Calculations on W3MoSe8 in Pmm2 with GGA-PBEsol (remark: doubtful) yield a mean electron mass of 0.69 electron masses.

With r²SCAN, we obtain for 3R graphite (C) (under biaxial strain of +2% in the (0001) plane) a calculated band gap of 0.0 eV. Experiment gives unstrained C (phase not stated) a band gap of 5.5 eV (indirect).

With LAK, we obtain for Hf2O6RbSc in Amm2 (remark: doubtful: it includes the strain energy of another functional's geometry) an energy of formation of -3.5 eV per atom.

With mBJ, we obtain for Al2O6ScY in P-3m1 (biaxially strained by +2.4% in the (10-10) plane, cell otherwise fixed) a calculated band gap of 5.2 eV.

With GGA-PBE, we obtain for ordered CdS0.75Se0.25 in R3m (under biaxial strain of +1% in the (0001) plane) a hole mass (harmonic mean over directions) of 0.307 m_e, an energy relative to the unstrained cell of 1.186 meV/atom and a mean in-plane stress, positive in tension of 0.880 GPa.

Calculations on a 2D slab of ordered Sb2Se1.5Te1.5 with HSE06@PBE yield an electron affinity of 4.5 eV.

With GGA-PBE, we obtain for bcc Fe in Im-3m an elastic constant C12 of 148.6 GPa, an elastic constant C44 of 98.22 GPa, a largest spin moment on one atom of 2.276 μB, a Poisson's ratio (Hill average) of 0.312, a longitudinal speed of sound in a polycrystal of 6.046 km/s and a transverse speed of sound in a polycrystal of 3.158 km/s. Experimentally, Fe (Im-3m) has a C12 of 140 GPa (α, 298 K), a C44 of 116 GPa (α, 298 K), an ordered moment of 2.175 μB (α, for Fe, 300 K, spin moment), a Poisson's ratio of 0.28 (α, 293 K), a longitudinal speed of sound of 5.81 km/s (polycrystal, 300 K) and a transverse speed of sound of 3240 m/s (293 K).

With PET-OMat-S (machine-learned potential), we obtain for ReS8Sn2Ta in Pmm2 (remark: doubtful: it includes the strain energy of another functional's geometry) an energy of formation of -0.3 eV per atom.

Calculations on GeSi2 in P-3m1 with GGA-PBE yield a mean electron mass of 0.28 electron masses.

Calculations on theta-Al2O3 in C2/m (under biaxial strain of -0.8% in the (001) plane) with rigid-ion Morse (force field) yield an energy relative to the unstrained cell of 1.109 meV/atom and a mean in-plane stress, positive in tension of -2.446 GPa.

Calculations on K2TlScBr6 in Fm-3m (at 8 GPa) with LDA yield a calculated band gap of 1.6 eV.

With HSE06@PBE, we obtain for KLiTaNbO6 in R3 a calculated smallest direct gap of 4.351 eV.

With LDA, we obtain for diamond-cubic Sn (under biaxial strain of +0.5% in the (111) plane) a lattice constant a of 6.490 Å, a density of 5.769 g/cm³, a mean distance to the nearest neighbour of 2.807 Å, a shortest distance from Sn to its first shell of neighbours of 2.807 Å, a longest distance from Sn to its first shell of neighbours of 2.812 Å and a strain normal to the (111) plane of -0.372 %. Experiment gives unstrained Sn (diamond, Fd-3m) a = 6.46 Å (gray tin). Experiment gives unstrained Sn (gray, Fd-3m) a density of 5.76 g/cm³.

With optB88-vdW, we obtain for C2SiW in R3m a density of states within about 0.2 eV of the Fermi level of 0.398 states/eV per atom and a mean Fermi velocity of 3.359 10⁵ m/s.

Calculations on Y2Ag2Mn3O10 in I4/mmm with r²SCAN yield a net moment of 0.5 μB per atom.

With SevenNet-l3i5 (machine-learned potential), we obtain for Cu2AlGaO4 in P-3m1 an energy of formation of -1.7 eV per atom.

With PBEsol+D3(BJ)+SOC, we obtain for In3GaSe2S2 in P3m1 a calculated smallest direct gap of 0.474 eV.

With GGA-PBE, we obtain for B2CrFe in Pmc2_1 a net moment of 0.5 μB per atom.

With LDA, we obtain for C3Ti4 in R-3m (biaxially strained by +3% in the (10-10) plane, cell otherwise fixed) a density of states within about 0.2 eV of the Fermi level of 0.794 states/eV per atom.

Calculations on ordered ZnS0.875Se0.125 in P3m1 with GGA-PBEsol yield a volume of 20 Å³ per atom.

Calculations on rock-salt ClLi in Fm-3m with GGA-PBE yield a mean electron mass of 0.47 electron masses.

With GW (G₀W₀@LDA), we obtain for Ga2InP3 in P3m1 (under biaxial strain of -2.4% in the (11-20) plane) a calculated band gap of 1.5 eV.

Calculations on CN4Ti3V2 in R-3m (uniaxial strain ε = +1.2% along [11-20]) with LDA yield a volume of 9 Å³ per atom.

Calculations on rock-salt OZn (under biaxial strain of +0.5% in the (001) plane) with PET-MAD-S 1.6+D3(BJ) (machine-learned potential) yield a volume of 10 Å³ per atom. In experiments on unstrained OZn (P63mc), the volume is 11.80 Å³/atom (diffraction).

Calculations on Pd in Im-3m with r²SCAN (remark: doubtful: it includes the strain energy of another functional's geometry) yield an energy relative to the hcp structure of 8.27 meV/atom.

Calculations on Zr3CN2 in P-3m1 with r²SCAN yield a density of states within about 0.2 eV of the Fermi level of 0.293 states/eV per atom.

Calculations on B1 NZr with GGA-PBEsol yield a volume of 12 Å³ per atom. In the lab, it shows a volume of 11.99 Å³/atom (diffraction).

Calculations on C3GeSn4 in Amm2 with GGA-PBE yield a density of states within about 0.2 eV of the Fermi level of 0.112 states/eV per atom.

With GGA-PBE, we obtain for ordered Ta0.5Nb0.5C in R-3m a calculated band gap of 0.0 eV.

Calculations on ZrNbH4 in R-3m with GGA-PBEsol yield an energy of formation of -0.5 eV per atom.

Calculations on MnPBr in Pca21 (no spin) with LDA yield an energy relative to the ferromagnetic start of 183.0 meV per Mn atom.

With GGA-PBE, we obtain for a sheet of WNbS4 a calculated band gap of 0.0 eV.